## α-quartz SiO2 (P3121), -1.5% biaxial strain in the (0001) plane, other dimensions held
PBE+D3(BJ) results
remark: doubtful
directional harmonic mean hole mass ⟨1/m_h*⟩⁻¹: 3.330 mₑ

## cubic KNbO3
MS2 results
enthalpy of formation: -2.55 eV atom⁻¹
lab value: KNbO3 (orthorhombic perovskite, Amm2): formation enthalpy = -1336 kJ/mol (powder, 298 K, oxide melt solution calorimetry with thermochemical cycle)

## PtNi3 (C2/m), +2% uniaxial strain along [010]
PBE results
volume: 12.3 Å3/atom

## 4H-Ag
GFN1-xTB (tight binding) results
lowest ω_opt(Γ) (< 0 if imaginary): 45.93 cm⁻¹

## CoAg (P-6m2), -3.6% uniaxial strain along [11-20]
PBEsol results
density of states N(E) averaged over approximately E_F ± 0.2 eV: 1.138 states/eV per atom
average electron speed at the Fermi level: 2.943 10⁵ m/s
DOS spin polarization near E_F: -73.79 %
highest spin magnetic moment among all atomic sites: 1.750 μB

## L12 TiAl3 (Pm-3m)
PET-OMat-S (machine-learned potential) results
aggregate compressional wave velocity V_P: 7.420 km/s
transverse sound velocity v_t of the polycrystalline aggregate: 4.357 km/s
θ_D from elastic constants: 573.7 K
lab value: TiAl3 (I4/mmm): Debye temperature = 681 K (single crystal, 295 K, from elastic constants, ultrasonic velocities)

## ordered In0.125Ga0.875S (P3m1, No. 156)
SevenNet-0+D3(BJ) (machine-learned potential) results
bulk modulus B_0: 33 GPa

## zirconium vanadium sulfide ZrVS4 (P-6m2, No. 187), (0001) in-plane biaxial strain of +1%
LDA results
net spin moment: 0.08 Bohr magnetons per atom

## tungsten molybdenum tantalum telluride WMo2TaTe8 (Pm, No. 6)
PBE+D3(BJ) results
volume: 24.3 Å3/atom

## tin bismuth tantalum oxide Sn2BiTaO6 (R-3, No. 148), constrained to the Pb2BiTaO6 lattice
LDA results
calculated energy band gap: 2.01 eV

## LiBiHf2O6 (C2/m), +1.6% biaxial strain in the (001) plane
PBE results
electron band mass: 1.59 mₑ

## cobalt platinum silicide Co3PtSi4 (R3, No. 146)
PBE results
volume: 11.8 Å3/atom

## tungsten zirconium silicide WZrSi2 (Pmc21, No. 26), constrained to the WTiSi2 lattice
r2SCAN results
density of states N(E) averaged over approximately E_F ± 0.2 eV: 0.549 states/eV per atom

## intermetallic IrCuAl2 (P4/mmm, No. 123), P = 2 GPa
PET-MAD-S 1.6 (machine-learned potential) results
remark: without LO-TO splitting
top zone-centre optical mode: 389 cm⁻¹

## calcium bismuth oxide CaBi2O4 (Cmcm, No. 63)
BLYP results
calculated E_g^dir: 1.551 eV

## tungsten selenide WSe3 (P4/ncc, No. 130), (001) in-plane biaxial strain of -0.5%
PET-MAD-S 1.6+D3(BJ) (machine-learned potential) results
remark: doubtful: it relaxed to a cell whose proportions differ from the given one's by over 8%
volume: 27.2 Å3/atom